compound & symmetry & system & expt. & theory & remark & result \\
\hline
Ag1 S2 Y1 & #156 & p-type carriers & - & r²SCAN+SOC & - & Seebeck coefficient at 900 K (doping 1e+18 per cm³) 770 μV/K; Seebeck coefficient at 900 K (doping 1e+19 per cm³) 572 μV/K; Seebeck coefficient at 900 K (doping 1e+20 per cm³) 374 μV/K; Seebeck coefficient at 900 K (doping 1e+21 per cm³) 184 μV/K \\
Cl4 F1 Ta1 & #82 & - & - & r²SCAN+rVV10 & - & mean phonon frequency (Ta) 154 cm-1; mean phonon frequency (Cl) 189 cm-1; mean phonon frequency (F) 306 cm-1 \\
Ba1 Ca1 O6 Sn2 & #31 & - & - & r2SCAN meta-GGA & - & spontaneous polarisation 4.7 μC/cm²; switching barrier upper bound 17.5 meV/atom; polar well depth upper bound 17.5 meV/atom; ideal switching field upper bound 91.1 MV/cm; non-polar reference's energy above the crystal 17.5 meV/atom \\
Ba4 O1 P2 & #64 & p-type carriers & - & r²SCAN+SOC & The undoped crystal's own electrons and holes change the coefficient by 10 μV/K or more up to 10¹⁸ per cm³ at 900 K, and the second set's often at heavier doping and lower temperature too. Those values hang on the gap, and on giving electrons and holes the same relaxation time. r2SCAN usually makes a gap too narrow. HSE06 gives these bands a gap of 1.58 eV & Seebeck coefficient at 600 K (doping 1e+18 per cm³) 705 μV/K; Seebeck coefficient at 600 K (doping 1e+19 per cm³) 507 μV/K; Seebeck coefficient at 600 K (doping 1e+20 per cm³) 311 μV/K; Seebeck coefficient at 600 K (doping 1e+21 per cm³) 131 μV/K \\
Ga2 Ge1 S6 Sn1 & #43 & - & volume = 23.79 Å³/atom (298 K, diffraction) & r²SCAN+rVV10 & - & volume 23.6 Å³ per atom \\
B2 Ba1 O6 Zn2 & #19 & - & - & r2SCAN meta-GGA & - & powder d 0.25 pm/V; largest d with pump and harmonic polarised alike 0.34 pm/V; Miller ratio 0.028 pm/V \\
Ga1 In3 N4 & #8 & conduction electrons & - & r²SCAN+SOC & The undoped crystal's own electrons and holes change the coefficient by 10 μV/K or more up to 10¹⁸ per cm³ at 600 K and up to 10¹⁸ at 900 K, and the second set's often at heavier doping and lower temperature too. Those values hang on the gap, and on giving electrons and holes the same relaxation time. r2SCAN usually makes a gap too narrow. HSE06 gives these bands a gap of 1.02 eV & highest power factor over relaxation time (300 K) 0.83 ×10¹⁰ W/(m K² s); highest power factor over relaxation time (600 K) 2.4 ×10¹⁰ W/(m K² s); highest power factor over relaxation time (900 K) 4.6 ×10¹⁰ W/(m K² s) \\
N2 Pt1 S2 & #12 & p-type carriers & - & r²SCAN+SOC & - & Seebeck coefficient at 300 K (doping 1e+18 per cm³) 794 μV/K; Seebeck coefficient at 300 K (doping 1e+19 per cm³) 596 μV/K; Seebeck coefficient at 300 K (doping 1e+20 per cm³) 397 μV/K; Seebeck coefficient at 300 K (doping 1e+21 per cm³) 196 μV/K \\